{"compound": "Sc2TeSe2", "space_group": "C2/m", "system": "(10-1) surface", "method": "DFT (r2SCAN)", "γ_surf [J/m2]": 0.43}
{"compound": "InCa2SbN4", "space_group": "Pmn21", "method": "hybrid DFT (HSE06)", "calculated energy band gap [eV]": 1.97}
{"compound": "CaSr3Cl4F4", "space_group": "P4mm", "method": "DFT (r2SCAN)", "net magnetization [Bohr magnetons per atom]": 0.00}
{"compound": "Ni2Sc6Si", "space_group": "Immm", "method": "DFT-PBEsol", "shear modulus [GPa]": 36, "Young's modulus [GPa]": 96}
{"compound": "ZrAsS", "space_group": "P4/nmm", "method": "HSE06+D3", "average volume per atom [Å3/atom]": 17.3}
{"compound": "MnB4", "space_group": "Pnnm", "method": "DFT (r2SCAN)", "average volume per atom [Å3/atom]": 7.2, "experiment": "MnB4 (C2/m): volume = 7.33 Å³/atom (diffraction)"}
{"compound": "SnTi3O8", "space_group": "Cmmm", "method": "hybrid DFT (HSE06)", "calculated energy band gap [eV]": 3.36}
{"compound": "(110)-oriented CuAgI2 surface", "space_group": "I-42d", "method": "r2SCAN+rVV10", "remark": "perhaps lowered by a distortion", "γ_surf [J/m2]": 0.19}